{"compound": "YPdHgGe2", "space_group": "#119", "method": "HSE06", "density of electronic states g(E) within roughly 0.2 eV on either side of the Fermi level [states/eV per atom]": 0.187, "Hill-averaged shear modulus GH [GPa]": 38.02, "Young's modulus E in the Hill approximation [GPa]": 101.1, "elastic tensor component C11 [GPa]": 141.3, "elastic tensor component C12 [GPa]": 71.06, "elastic tensor component C13 [GPa]": 77.78}
{"compound": "Cu2CdPbS2Te2", "space_group": "#42", "system": "external pressure of 2 GPa", "method": "LDA", "density of electronic states g(E) within roughly 0.2 eV on either side of the Fermi level [states/eV per atom]": 0.313}
{"compound": "MoMnFeAl", "space_group": "P4mm", "method": "HSE06", "density of electronic states g(E) within roughly 0.2 eV on either side of the Fermi level [states/eV per atom]": 0.211, "average vF [10⁵ m/s]": 4.048}
{"compound": "Rh3PtGa2", "space_group": "#10", "system": "under biaxial strain of +3% in the (001) plane, other dimensions fixed", "method": "AM05", "density of electronic states g(E) within roughly 0.2 eV on either side of the Fermi level [states/eV per atom]": 0.794}
{"compound": "AgSn2", "space_group": "#225", "system": "ε_biax = +0.8% in the (111) plane", "method": "HSEsol", "remark": "doubtful", "density of electronic states g(E) within roughly 0.2 eV on either side of the Fermi level [states/eV per atom]": 0.470, "average vF [10⁵ m/s]": 11.36}
{"compound": "HfSTe", "space_group": "R-3m", "method": "rVV10", "density of electronic states g(E) within roughly 0.2 eV on either side of the Fermi level [states/eV per atom]": 0.234}
{"compound": "TiRu2NiAl2", "space_group": "#65", "system": "cell parameters taken from TiRu2RhAl2", "method": "WC", "density of electronic states g(E) within roughly 0.2 eV on either side of the Fermi level [states/eV per atom]": 0.265}
{"compound": "CrFe2Pd2", "space_group": "I4/mmm", "system": "at 3 GPa", "method": "r2SCAN", "remark": "doubtful", "density of electronic states g(E) within roughly 0.2 eV on either side of the Fermi level [states/eV per atom]": 0.614, "spin polarisation near the Fermi level [%]": -37.42, "maximum spin magnetic moment on a single atom [Bohr magnetons]": 3.155}
{"compound": "Mo2C", "space_group": "#162", "method": "LAK", "density of electronic states g(E) within roughly 0.2 eV on either side of the Fermi level [states/eV per atom]": 0.641}
{"compound": "Pd4Ag", "space_group": "#166", "method": "AM05", "density of electronic states g(E) within roughly 0.2 eV on either side of the Fermi level [states/eV per atom]": 1.629}
{"compound": "Au", "space_group": "#225", "system": "ε_biax = +3% in the (111) plane", "method": "PBEsol", "density of electronic states g(E) within roughly 0.2 eV on either side of the Fermi level [states/eV per atom]": 0.287, "average vF [10⁵ m/s]": 13.36, "Drude plasma energy ħω_p averaged over directions [eV]": 8.819, "bare in-plane plasma frequency ωp,ab [eV]": 8.764, "bare c-axis plasma frequency ωp,c [eV]": 8.927, "directionally averaged resistivity–mean free path product [10⁻¹⁶ Ω m²]": 8.544, "experiment": "unstrained Au (Fm-3m): plasma energy = 8.45 eV (Drude fit to optical data), plasma energy = 9.1 eV (Drude model parameter), plasma energy = 9.03 eV (Drude fit by eye to infrared optical constants)"}
{"compound": "Sc2ZrPt3", "space_group": "#71", "method": "PBEsol", "density of electronic states g(E) within roughly 0.2 eV on either side of the Fermi level [states/eV per atom]": 0.522, "Hill-averaged shear modulus GH [GPa]": 47.42, "Young's modulus E in the Hill approximation [GPa]": 128.9, "Hill-averaged Poisson ratio": 0.359, "polycrystalline longitudinal sound velocity [km s⁻¹]": 4.321, "vt (polycrystal) [km s⁻¹]": 2.027}
{"compound": "YZrSb", "space_group": "P4/nmm", "method": "r2SCAN+rVV10", "density of electronic states g(E) within roughly 0.2 eV on either side of the Fermi level [states/eV per atom]": 0.841}
{"compound": "B1 HfN", "system": "shear strain of +3.6% between the [110] and [001] directions", "method": "optB86b-vdW", "density of electronic states g(E) within roughly 0.2 eV on either side of the Fermi level [states/eV per atom]": 0.300, "average vF [10⁵ m/s]": 10.78, "Drude plasma energy ħω_p averaged over directions [eV]": 9.128, "directionally averaged resistivity–mean free path product [10⁻¹⁶ Ω m²]": 6.708, "E_strain [meV atom⁻¹]": 5.039, "shearing stress (τ) [GPa]": 3.954, "experiment": "HfN (Fm-3m): plasma energy = 8.09 eV (film, 295 K, Drude-Lorentz fit to published optical spectra)"}
{"compound": "Ru2Si", "space_group": "#189", "system": "cell parameters taken from Co2Si", "method": "PBEsol", "density of electronic states g(E) within roughly 0.2 eV on either side of the Fermi level [states/eV per atom]": 0.570}
{"compound": "Mn4Pd4Ge", "space_group": "I4/mmm", "method": "r2SCAN+rVV10", "remark": "not the ground state", "density of electronic states g(E) within roughly 0.2 eV on either side of the Fermi level [states/eV per atom]": 0.438, "spin polarisation near the Fermi level [%]": -24.34, "maximum spin magnetic moment on a single atom [Bohr magnetons]": 4.126}
{"compound": "TiVI6", "space_group": "#162", "method": "v2-sregTM", "remark": "not the ground state", "density of electronic states g(E) within roughly 0.2 eV on either side of the Fermi level [states/eV per atom]": 0.338, "spin polarisation near the Fermi level [%]": 63.91, "maximum spin magnetic moment on a single atom [Bohr magnetons]": 2.239}
{"compound": "Ba2YZrO6", "space_group": "C2/m", "method": "PBEsol", "density of electronic states g(E) within roughly 0.2 eV on either side of the Fermi level [states/eV per atom]": 1.062}
{"compound": "ordered Sn0.5Ge0.5C3", "space_group": "#156", "method": "PBEsol", "density of electronic states g(E) within roughly 0.2 eV on either side of the Fermi level [states/eV per atom]": 0.221}
{"compound": "TaWSe3Te", "space_group": "P3m1", "system": "+1.5% shear strain between [0001] and [1-100]", "method": "rVV10", "density of electronic states g(E) within roughly 0.2 eV on either side of the Fermi level [states/eV per atom]": 0.564, "E_strain [meV atom⁻¹]": 0.166, "shearing stress (τ) [GPa]": 0.148}
{"compound": "BaZnSi3", "space_group": "#107", "system": "cell parameters taken from BaZnAl3", "method": "LDA", "density of electronic states g(E) within roughly 0.2 eV on either side of the Fermi level [states/eV per atom]": 0.451}
{"compound": "Hf2ZrRh", "space_group": "#123", "system": "-0.8% [110] uniaxial strain", "method": "optB88-vdW", "density of electronic states g(E) within roughly 0.2 eV on either side of the Fermi level [states/eV per atom]": 0.933, "average vF [10⁵ m/s]": 3.522, "E_strain [meV atom⁻¹]": 0.480, "uniaxial tensile stress (negative in compression) [GPa]": -0.968}
{"compound": "Nb4CN", "space_group": "#164", "method": "r2SCAN+SOC", "density of electronic states g(E) within roughly 0.2 eV on either side of the Fermi level [states/eV per atom]": 0.401}
{"compound": "Zr3RhPd2Al3", "space_group": "#189", "method": "LAK", "density of electronic states g(E) within roughly 0.2 eV on either side of the Fermi level [states/eV per atom]": 0.557}